DFT results

## FeCoNi [#44], in the FeCoPt lattice
GGA-PBEsol results
net moment: 1.70 μB/atom
measured: unstrained Fe0.333Co0.333Ni0.333 (alloy, Fm-3m): saturation moment per atom = 1.702 μB (5 K, SQUID magnetometry)